crystal & symmetry & system & theory & remark & result & experiment \\
\hline
monoclinic LaPO$_{4}$ & - & - & r2SCAN+D4 & - & isotropic shear modulus 55.3 GPa; isotropic Young's modulus 144 GPa; isotropic Poisson's ratio 0.300; elastic constant C11 259 GPa; elastic constant C12 75.0 GPa; elastic constant C13 71.9 GPa & shear modulus = 58 GPa (polycrystal), Young's modulus = 133 GPa (polycrystal), Poisson's ratio = 0.28 (monazite) \\
AlB2-type ScB2 & P6/mmm & - & SCAN & - & isotropic shear modulus 206 GPa; isotropic Young's modulus 460 GPa; isotropic Poisson's ratio 0.115; elastic constant C11 522 GPa; elastic constant C12 48.5 GPa; elastic constant C13 65.5 GPa & Young's modulus = 480 GPa (experiment quoted from Levchenko et al.) \\
monoclinic lithium niobium oxide (LiNb$_{3}$O$_{8}$) & P2$_{1}$/c, No. 14 & - & HSEsol & of the electrons alone, at long wavelengths & refractive index 2.20; birefringence 0.0898 & - \\
diaspore (AlO(OH)) & Pnma, No. 62 & - & r2SCAN+D4 & - & elastic constant C33 266 GPa; elastic constant C44 101 GPa; elastic constant C66 135 GPa & - \\
pyrochlore AgSbO$_{3}$ & - & - & HSE06 & - & calculated least direct gap 2.17 eV & band gap = 2.3 eV (powder, spectroscopic ellipsometry) \\
monoclinic Cs$_{3}$Nb$_{2}$AsSe$_{11}$ & Cc, No. 9 & lattice parameters and atomic positions from r2SCAN+rVV10 & LC-ωPBE & - & calculated least direct gap 6.63 eV & - \\
cubic Ni$_{2}$TiSn intermetallic & Fm$\bar{3}$m, No. 225 & - & BLYP & - & volume 15.0 Å³/atom & volume = 14.11 Å³/atom (diffraction) \\
orthorhombic KV$_{2}$O$_{4}$(IO$_{3}$)$_{3}$ & Ima2, No. 46 & - & r2SCAN & - & lattice constant a 13.806 Å; lattice constant b 10.267 Å; lattice constant c 8.093 Å & a = 14.136, b = 10.201, c = 8.064 Å (293 K, diffraction, on the paper's own axes) \\